DFT results

According to SCAN, Ga2AlPAs2 (space group P3m1) (-1.5% biaxial strain in the (11-20) plane) has a mean atomic volume of 21.4 Å³/atom. At the DFT (PBEsol) level, TiSO5 (space group Pnma) (remark: doubtful: it includes the strain energy of another functional's geometry) shows an E_form of -2.12 eV per atom. In the lab, TiSO5 (phase not stated) shows a formation enthalpy of -1637 kJ/mol, or -2.4238 eV/atom (298 K). According to SevenNet-0 (machine-learned potential), cubic SrZrO3 (space group Pm-3m) has a mean atomic volume of 14.8 Å³/atom. When SrZrO3 (Pnma) is measured, the volume is 13.79 Å³/atom (diffraction). According to DFT (r2SCAN), tetragonal ordered CsGe0.5Sn0.5BrCl2 (space group I4/mmm) has an E_form of -1.50 eV per atom. At the GFN1-xTB (tight binding) level, monoclinic ordered In0.25Ga0.75N (space group Cm) shows an incompressibility of 92 GPa. At the rev-vdW-DF2 level, orthorhombic AlBN2 (space group Amm2) shows an E_form of -1.07 eV per atom. According to PBE+U, tetragonal K2MnHgF6 (space group I4/mmm) has a maximum spin magnetic moment on a single atom of 4.620 Bohr magnetons. At the SevenNet-l3i5 (machine-learned potential) level, CoNiIn (space group P3m1) shows a mean atomic volume of 14.1 Å³/atom.